[LDA+SOC] Fe3CoPd2 in P4/mmm: net magnetic moment μ = 1.76 μ_B/atom
[PET-OMat-S+D3(BJ) (machine-learned potential)] trirutile magnesium tantalate, +3% biaxial strain in the (001) plane, other dimensions held: E_strained − E_unstrained = 24.28 meV per atom, avg. in-plane stress (+ = tension) = 10.44 GPa
[PET-OMat-S (machine-learned potential)] AgCuIn2 in Amm2: ΔH_f = 0.03 eV/atom
[HSE06] ordered AlSb₀.₆As₀.₄ in Cm, +0.75% biaxial strain in the (001) plane: lowest Γ-point phonon frequency excluding acoustic modes (imaginary reported as negative) = 65.14 cm^-1
[r2SCAN+SOC] Z phase (NbCrN), +2% uniaxial strain along [001]: cell volume per atom = 11.3 A^3/atom [observed: unstrained NbCrN (P4/nmm): volume 11.36 Å³/atom (diffraction)]
[PET-OMAD-S (machine-learned potential)] Mo1 Ru3 in Pmmn: ΔH_f = -0.05 eV/atom
[PET-OMat-S (machine-learned potential)] Mn2 Ni9 Pt1 in P3̄m1: ΔH_f = -0.10 eV/atom
[PBEsol+D3] Ag1 Na1 S4 Sn1 Zn1 in I4̄ (remark: doubtful: it includes the strain energy of another functional's geometry): ΔH_f = -0.65 eV/atom
[r2SCAN] AlB3N4 in P-43m, +1.5% uniaxial strain along [111]: cell volume per atom = 7.1 A^3/atom
[HSEsol] W2IrCo in P4/mmm: elastic stiffness c13 = 224.4 GPa, elastic stiffness c33 = 610.4 GPa, elastic stiffness c44 = 225.1 GPa, Poisson's ratio from the Hill-averaged bulk and shear moduli = 0.270, isotropic aggregate V_P = 5.709 km s⁻¹, transverse sound velocity v_t of the polycrystalline aggregate = 3.206 km s⁻¹
[r2SCANh] hexagonal-diamond germanium in P6₃/mmc: calculated lowest direct bandgap = 0.512 eV
[vdW-DF-C09] cobalt distannide in I4/mcm: calculated E_gap = 0.00 eV
[HSE06] Ta2Co3Ni in R-3m: transverse sound velocity v_t of the polycrystalline aggregate = 3.032 km s⁻¹, Debye temperature derived from elastic moduli = 435.4 K
[HSE06] Cu2 Ge1 S3 Te1 Zn1 in Cm: lowest Γ-point phonon frequency excluding acoustic modes (imaginary reported as negative) = 71.68 cm^-1
[r2SCAN] TaCr2 in Fd-3m, +2% uniaxial strain along [111], other dimensions held (remark: without LO-TO splitting): ω_max(Γ) = 401 cm^-1
[PBEsol] zinc-blende aluminum phosphide, +4.5% shear strain between [110] and [001]: E_strained − E_unstrained = 7.721 meV per atom, shear stress = 2.687 GPa
[PET-OMat-S (machine-learned potential)] C1 N2 Nb2 W1 in Amm2, +3% shear strain between [010] and [001] (remark: without LO-TO splitting): ω_max(Γ) = 637 cm^-1
[PBEsol] Se3 Sn1 Te1 Zn3 in Pm (remark: doubtful): hole effective mass m_h* harmonically averaged over directions = 0.787 mₑ
[r2SCAN] Pb3 Se2 Sn1 Te2 in R3m: lowest Γ-point phonon frequency excluding acoustic modes (imaginary reported as negative) = 13.54 cm^-1
[r2SCAN] Heusler VNi₂Ga: lattice parameter along the a axis = 5.741 Å, volumetric mass density = 8.356 g/cm³, mean NN distance = 2.486 Å [observed: a = 5.806 Å (diffraction)]
[r2SCAN] Cl3 H4 N1 Pb1 in R3: calculated lowest direct bandgap = 3.356 eV
[MACE-MPA-0+D3(BJ) (machine-learned potential)] P2 Se1 Te2 in R3̄m: Hill shear modulus = 20.13 GPa, modulus of elasticity (Hill average) = 51.38 GPa, elastic stiffness c11 = 72.17 GPa, elastic stiffness c12 = 22.72 GPa, elastic stiffness c13 = 24.80 GPa, elastic stiffness c33 = 56.83 GPa
[PBEsol] Al1 Ba2 Cu1 in R3m: cell volume per atom = 37.3 A^3/atom
[SevenNet-l3i5 (machine-learned potential)] Cu2 Ge2 La1 Mg1 in P3̄m1: K_0 = 80 GPa